DFT results

Calculations on In2Ge2O7 (space group Fd-3m) with PBEsol yield a calculated minimum direct band gap of 1.381 eV. In the lab, In2Ge2O7 (C2/m) shows a band gap of 4.43 eV.

Calculations on alpha-lithium metaaluminate (space group R-3m) ((0001) in-plane biaxial strain of -1.2%) with HSE06@PBE yield a calculated VBM–CBM gap of 8.66 eV.

Calculations on AgSrSeCl (space group P4/nmm) with PBE yield a lowest Γ-point phonon frequency excluding acoustic modes (imaginary reported as negative) of 34.79 1/cm.

With HSE06, we obtain for Sc3PrB4O12 (space group R32) a largest single-site spin moment (m_max) of 1.898 Bohr magnetons.

Calculations on Ge2SiN4 (space group Pm) with PET-OMat-S (machine-learned potential) yield an atomic volume of 12.0 Å³/atom.

With PBE, we obtain for indium gallium zinc oxide (space group R3m) (+1% strain along the [11-20] axis, no transverse cell relaxation) (remark: doubtful) a direction-averaged hole mass m_h (harmonic mean) of 0.967 m_e.

Calculations on LaAgTe2 (space group R-3m) with HSE06@PBE yield a calculated minimum direct band gap of 2.643 eV.

Calculations on Ag3Zn3Si2 (space group Pmm2) with PET-OMat-S (machine-learned potential) (remark: doubtful: it relaxed to a cell whose proportions differ from the given one's by over 8%; without LO-TO splitting) yield a top zone-centre optical mode of 216 1/cm.

With LDA, we obtain for ordered Sc0.125In0.5Al0.375N (space group Pm) a direction-averaged hole mass m_h (harmonic mean) of 0.632 m_e.

With PBE, we obtain for L10 GaTi (space group P4/mmm) a density of states N(E) averaged over approximately E_F ± 0.2 eV of 0.712 states/eV per atom and a mean magnitude of the group velocity on the Fermi surface of 4.182 10⁵ m/s.

Calculations on PdHf2 (space group I4/mmm) with PBEsol yield a crystallographic density D_x of 13.70 g/cc, a ⟨d_NN⟩ of 2.846 angstrom, a lattice parameter along the a axis of 3.255 angstrom, a unit cell dimension c of 10.60 angstrom and an average Pd-site bond length (12 nearest neighbors) of 2.982 angstrom. In experiments on it, a = 3.251, c = 11.061 Å (X-ray powder diffraction).

With PBE, we obtain for Sc4InAl2N7 (space group R3m) (+1.5% uniaxial strain along [1-100]) an atomic volume of 11.0 Å³/atom.

With r2SCAN, we obtain for TiHfLaNaO6 (space group F-43m) (remark: doubtful) a m_e* of 0.67 m_e.

Calculations on a 2D sheet of BiSbS3 with HSE06 (remark: doubtful) yield an EA of 5.13 eV.

Calculations on Ti3NbO8 (space group Pmm2) with PBEsol yield an E_form of -2.97 eV atom⁻¹.

Calculations on Ga2ScBN4 (space group P3m1) with r²SCAN+SOC yield a calculated VBM–CBM gap of 2.48 eV.

With LDA, we obtain for GeGa4Te7 (space group P-3m1) (remark: doubtful: it includes the strain energy of another functional's geometry) an E_form of -0.15 eV atom⁻¹.

Calculations on α-gallia (space group R-3c) (-2% [0001] uniaxial strain) with HSE06@PBE yield a calculated VBM–CBM gap of 4.48 eV. Experiment gives unstrained Ga2O3 (α, corundum, R-3c) a band gap of 5.1 eV.

With r2SCAN, we obtain for SnSi5C6 (space group Cm) ((001) in-plane biaxial strain of -1.2%) a m_e* of 0.37 m_e.

With r2SCAN, we obtain for HgLi2SiTe4 (space group I-42m) a crystallographic density D_x of 5.109 g/cc, a ⟨d_NN⟩ of 2.620 angstrom, a lattice parameter along the a axis of 6.228 angstrom, a unit cell dimension c of 12.62 angstrom and an average Li-site bond length (4 nearest neighbors) of 2.727 angstrom.

With PBE+D3(BJ), we obtain for molybdenum sulfoselenide (space group C2/m) (+2% (100) biaxial strain, out-of-plane dimension fixed) (remark: doubtful) a m_e* of 0.70 m_e.

With r2SCAN, we obtain for V2K3SbO6 (space group C2/m) a net spin moment of 0.00 Bohr magnetons per atom.

Calculations on ReWV2Zr2 (space group C2/m) with PBEsol yield a K_0 of 203 GPa.

Calculations on GaCu2ScO4 (space group P312) with PBEsol yield a calculated minimum direct band gap of 1.641 eV.

With PBEsol, we obtain for B2 ZrCu (-1.6% [110] uniaxial strain) an atomic volume of 16.7 Å³/atom.

Calculations on SnZr2WS8 (space group P3m1) with rev-vdW-DF2 yield a crystallographic density D_x of 4.830 g/cc, a ⟨d_NN⟩ of 2.535 angstrom, a lattice parameter along the a axis of 3.563 angstrom, a unit cell dimension c of 23.19 angstrom and an average W-site bond length (6 nearest neighbors) of 2.482 angstrom.

Calculations on ordered Ga0.5Al0.5P (space group P3m1) (P3m1 ordered phase, 50% dissimilar pairs) with GFN1-xTB (tight binding) yield a configurational energy relative to the ordered P3m1 structure containing 38% unlike pairs of -8.198 meV atom⁻¹.

Calculations on LaMnGa2 (space group P4/mmm) (-1.2% biaxial strain in the (001) plane) with PBEsol yield a lattice parameter along the a axis of 3.242 angstrom, a unit cell dimension c of 7.096 angstrom, a crystallographic density D_x of 7.420 g/cc, a ⟨d_NN⟩ of 2.788 angstrom, a distance from manganese to the closest atom in its first coordination shell of 2.657 angstrom and a d_max from Mn to its first coordination shell of 2.657 angstrom.

Calculations on pyrite-type ZnSe2 (space group Pa-3) (-3% uniaxial strain along [110]) with PBEsol yield a crystallographic density D_x of 6.171 g/cc, a ⟨d_NN⟩ of 2.445 angstrom, a distance from zinc to the closest atom in its first coordination shell of 2.577 angstrom, a d_max from Zn to its first coordination shell of 2.661 angstrom and a ⟨ε_⊥⟩ of 0.925 %.

With PBE, we obtain for cubic VSrO3 (space group Pm-3m) (AFM, alternating (001) planes) (remark: doubtful) a largest single-site spin moment (m_max) of 0.263 Bohr magnetons.

With PBEsol, we obtain for a 2D sheet of indium(II) selenide (in-plane uniaxial ε = -0.8%, ⊥ shortest lattice translation) an EA of 4.31 eV.

Calculations on SnZnO2 (space group P4mm) with PBE+D3(BJ) yield a lattice parameter along the a axis of 3.884 angstrom, a unit cell dimension c of 4.455 angstrom, a crystallographic density D_x of 5.338 g/cc, a ⟨d_NN⟩ of 2.073 angstrom, a distance from oxygen to the closest atom in its first coordination shell of 2.019 angstrom and a d_max from O to its first coordination shell of 2.236 angstrom.